Formula & Space group & Functional & Remark & Formation energy [eV/atom] & observed \\
\hline
Al$_6$Ta$_5$ & Cmmm & PBEsol & - & -0.18 & - \\
AgRhAl4Cu4 & P4/m & SCAN+rVV10 & - & -0.50 & - \\
SnLu$_2$Cl$_2$ & P$\bar{3}$m1 & r²SCAN & doubtful: it includes the strain energy of another functional's geometry & -1.59 & - \\
NbCrB8 & C2/m & rSCAN & doubtful: it includes the strain energy of another functional's geometry & -0.12 & - \\
TaIr & I41/amd & PET-OMat-S (machine-learned potential) & - & -0.52 & - \\
ScMg$_{12}$ & I4/mmm & r²SCAN & - & 0.04 & - \\
Zn$_2$CdSTe$_2$ & Imm2 & HSE06 & - & -0.66 & - \\
IrCoTi & Imma & r²SCAN & - & -0.40 & - \\
VSCl & C2/m & rVV10 & - & -1.23 & - \\
CoLiRb$_2$Cl$_6$ & P$\bar{3}$m1 & PET-OMat-S (machine-learned potential) & - & -1.60 & - \\
ordered Ga$_{0.25}$Al$_{0.75}$Sb$_{0.25}$P$_{0.25}$As$_{0.5}$ & Amm2 & HSE06 & - & -0.49 & - \\
Ta$_2$ZrC & Cmmm & HSE06 & doubtful: it includes the strain energy of another functional's geometry & -0.53 & - \\
Be3ZnTe2S2 & Cmm2 & PBEsol & - & -0.59 & - \\
MoNbAs$_3$ & Cm & MS-PBEl & doubtful: it includes the strain energy of another functional's geometry & -0.37 & - \\
sodium tantalum oxide & R3c & RPA@r²SCAN & - & -2.86 & NaTaO3 (orthorhombic perovskite, Pnma): formation enthalpy -1378 kJ/mol, or -2.856 eV/atom (powder, 298 K, oxide melt solution calorimetry with thermochemical cycle) \\
FeCoPt2Ni3 & P2/m & MACE-MPA-0 (machine-learned potential) & - & 0.00 & - \\